Computed values

r2SCAN meta-GGA run on Pt7Cu in Fm-3m, no. 225 finished: volume = 14.9 A^3/atom [measured: volume = 14.77 Å³/atom (diffraction)]
r2SCAN meta-GGA run on Y(NO3)3 in R3, no. 146 finished: formation energy per atom = -1.01 eV/atom
r2SCAN+U run on SrCu2O3 in Cmmm finished: shear modulus μ = 52 GPa, Young modulus = 134 GPa
r2SCAN meta-GGA run on face-centered cubic Co finished: net spin moment = 1.84 μ_B/atom [measured: saturation moment per atom = 1.7 μB (fcc, bulk phase value)]
r2SCAN meta-GGA run on CuNi3O6 in Cmmm, no. 65 finished: volume = 9.1 A^3/atom
HSE06+D3 run on C20H4B2F10 in P-1, no. 2 finished: volume = 11.2 A^3/atom
r2SCAN meta-GGA run on HfWO4 in P-1, no. 2 finished: net spin moment = 0.00 μ_B/atom
r2SCAN+rVV10 run on RbAuTe in P63/mmc, no. 194 finished: volume = 32.8 A^3/atom [measured: volume = 32.81 Å³/atom (diffraction)]
r2SCAN meta-GGA run on Sc2Os3Ir in P63/mmc, no. 194 finished: shear modulus μ = 78 GPa, Young modulus = 211 GPa
r2SCAN meta-GGA run on Sr3Ta5O15 in P4/mbm finished: formation energy per atom = -3.25 eV/atom
r2SCAN+U run on ordered Ba0.2Sr0.8O in C2/m, no. 12 finished: incompressibility = 88 GPa
r2SCAN meta-GGA run on Fe2Co13 in P-1, no. 2, (120) face finished: work function φ = 5.08 eV